- BaScMn4O7 (C2): DFT-r2SCAN magnetic moment 0.0 Bohr magnetons per atom
- tetragonal MgFe3Cr8O16 (P-4m2): PBE+U magnetic moment 0.4 Bohr magnetons per atom
- hexagonal chromium(II) telluride, -1% biaxial strain in the (0001) plane: DFT-PBE (remark: not the ground state) magnetic moment 0.0 Bohr magnetons per atom [measured: unstrained CrTe (P63/mmc): saturation moment per atom 1.25 μB (0 K)]
- rhombohedral YBiCr2O6 (R3), on the lattice of BiSbCr2O6: DFT-PBE magnetic moment 0.6 Bohr magnetons per atom
- orthorhombic Ca5V2Bi6 (Pbam): DFT-PBE magnetic moment 0.3 Bohr magnetons per atom
- monoclinic Fe3PtNi2 (C2/m), +3% biaxial strain in the (001) plane: DFT-PBE magnetic moment 1.6 Bohr magnetons per atom
- cubic perovskite strontium cobaltate (Pm-3m), -2.4% biaxial strain in the (001) plane: DFT (LDA) magnetic moment 0.5 Bohr magnetons per atom [measured: unstrained SrCoO3 (cubic perovskite, Pm-3m): saturation moment per atom 0.5 μB]
- MnHgSe2 (Cm), +3% uniaxial strain along [001]: DFT-PBE magnetic moment 0.0 Bohr magnetons per atom
- Ti3Se4 (C2/m), +4.5% shear strain between [001] and [010]: vdW-DF-cx magnetic moment 0.1 Bohr magnetons per atom
- cubic ThFe2 (Fd-3m): DFT-r2SCAN magnetic moment 1.3 Bohr magnetons per atom
- hexagonal triiron nitride (P6_322), -2% biaxial strain in the (11-20) plane: DFT-PBEsol magnetic moment 1.4 Bohr magnetons per atom [measured: unstrained Fe3N (ε, P6322): saturation moment per atom 1.49 μB (298 K)]
- cubic VCo2Ge (Fm-3m): DFT (LDA) magnetic moment 0.6 Bohr magnetons per atom
- cubic PbCaFeNbO6 (F-43m): DFT-PBE (remark: doubtful) magnetic moment 0.3 Bohr magnetons per atom
- cubic La2CoZrO6 (Fm-3m): r²SCAN+rVV10 (remark: not the ground state) magnetic moment 0.3 Bohr magnetons per atom
- trigonal TiCrSe2 (P-3m1), on the lattice of TiCrS2: DFT-PBEsol magnetic moment 0.7 Bohr magnetons per atom
- monoclinic CdMnSeTe (Cm), -1.5% biaxial strain in the (001) plane: DFT (LDA) magnetic moment 1.2 Bohr magnetons per atom